First-principles data

Heusler Rh2MnSn in Fm-3m / vdW-DF2 / ΔHf: -0.3 eV atom⁻¹
T′-CuNd2O4 / PBE0 (remark: 4f levels left out) / theoretical electronic band gap: 3.1 eV
half-Heusler BiPdEr / r²SCANh (remark: 4f levels left out) / theoretical smallest direct gap: 0.28 eV
Li2O in Fm-3m, on the r2SCAN structure / evGW0 / theoretical electronic band gap: 8.6 eV [lab value: band gap = 8.0 eV]
rock-salt MgS in Fm-3m / revTPSS / theoretical smallest direct gap: 3.98 eV
Nb2Cs3AsSe11 in Cc, no. 9, structure from r2SCAN with the rVV10 vdW correction / TASK / theoretical electronic band gap: 1.8 eV
cubic SiP2O7 in Pa-3, no. 205 / r²SCAN+D4 / average volume per atom: 11 Å³/atom [lab value: SiP2O7 (P21/c): volume = 11.01 Å³/atom (diffraction)]
AlFe3 in Fm-3m, no. 225 / rev-vdW-DF2 / lattice constant a: 5.701 Å [lab value: a = 5.78 Å (DO3, quoted for 25-35 at.% Al)]
CdTl4I6 in P4/mnc, no. 128 / r²SCAN0 / ΔHf: -0.8 eV atom⁻¹
B1 LiF / HSE06 (remark: without LO-TO splitting) / highest phonon wavenumber at q = 0 (without LO–TO splitting): 287 cm^-1 [lab value: highest zone-centre phonon = 305.2 cm⁻¹]
TlTiO(PO4) in Pna21 / RPBE (remark: of the electrons alone, at long wavelengths) / refractive index (RI): 2.06 / birefringence δ: 0.0512
C16 Zr2Ni in I4/mcm / PBE / average volume per atom: 18 Å³/atom [lab value: volume = 18.47 Å³/atom (diffraction)]
L21 GaVMn2 / AM05 / m_spin(Mn): 1.25 μB / m_spin(V): 0.58 μB [lab value: ordered moment = 1.28 μB (for Mn, with roughly 8% anti-site disorder, at 6 K, by neutron diffraction), ordered moment = 0.7 μB (for V, with roughly 8% anti-site disorder, at 6 K, by neutron diffraction)]
chalcopyrite CuInS2 in I-42d, on the r2SCAN structure / HISS / theoretical electronic band gap: 1.7 eV [lab value: band gap = 1.5 eV (chalcopyrite, 298 K)]
HfGeO4 in I41/a / r²SCANh / theoretical electronic band gap: 6.0 eV
L12 IrMn3 in Pm-3m, no. 221 / SCAN / total magnetic moment per atom: 0.9 Bohr magnetons per atom
Fe2YbO4 in R-3m, no. 166 / B3LYP / ΔHf: -2.3 eV atom⁻¹
filled skutterudite Fe4CeP12 in Im-3, no. 204 / RPBE / total magnetic moment per atom: 0.0 Bohr magnetons per atom
tetragonal Mn2B / RPBE (remark: in its own antiferromagnetic order) / total magnetic moment per atom: 0.0 Bohr magnetons per atom
α-La2S3 / r²SCAN+rVV10 / ΔHf: -2.5 eV atom⁻¹ [lab value: formation enthalpy = -1184.1 kJ/mol (rhomb, 298 K)]
defect chalcopyrite CdIn2Te4 in I-4 / LAK / average volume per atom: 39 Å³/atom [lab value: volume = 34.10 Å³/atom (diffraction)]
orthorhombic GeS in Pnma, no. 62 / r²SCAN+rVV10 / lattice constant a: 10.574 Å / b-axis length: 3.604 Å / lattice constant c: 4.424 Å [lab value: a = 10.494, b = 3.642, c = 4.305 Å (orthorhombic layered, single crystal, 300 K, single-crystal XRD, on the paper's own axes)]
WBi2O6 in Pca21, no. 29 / LDA / lattice constant a: 5.371 Å / b-axis length: 16.312 Å / lattice constant c: 5.358 Å [lab value: a = 5.441, b = 16.44, c = 5.47 Å (298 K, powder XRD, on the paper's own axes)]
Sc2CdS4 thiospinel / B3LYP / ΔHf: -1.9 eV atom⁻¹
Nb4AlC3 in P63/mmc / revPBE+D3 / rigidity modulus μ of the isotropic aggregate: 164 GPa / isotropic Young's modulus: 399 GPa / orientation-averaged Poisson's ratio: 0.220 / C11: 457 GPa / C12: 134 GPa / C13: 146 GPa [lab value: shear modulus = 127 GPa, Young's modulus = 306 GPa (413 MAX phase), Poisson's ratio = 0.2 (413 MAX phase)]
VAgK2S4 in Fddd, no. 70 / SCAN / ΔHf: -1.1 eV atom⁻¹
VYbO4 in I41/amd, no. 141 / BLYP / lattice constant a: 7.212 Å / lattice constant c: 6.358 Å [lab value: a = 7.034, c = 6.243 Å (tetragonal)]
MnI2 in P-3m1, no. 164 / r²SCAN / lattice constant a: 4.155 Å / lattice constant c: 7.135 Å [lab value: a = 4.16, c = 6.82 Å (CdI2 type)]
cubic Laves phase Cr2Nb / r²SCAN+D3 / C33: 318 GPa / C44: 75.1 GPa / C66: 75.1 GPa
TlBiTe2 in R-3m / HSEsol / ΔHf: -0.3 eV atom⁻¹
CsCl-type GaRu / r²SCAN+rVV10 / m_spin(Ru): 0.00 μB
D019 Al3Y / RPBE / average volume per atom: 20 Å³/atom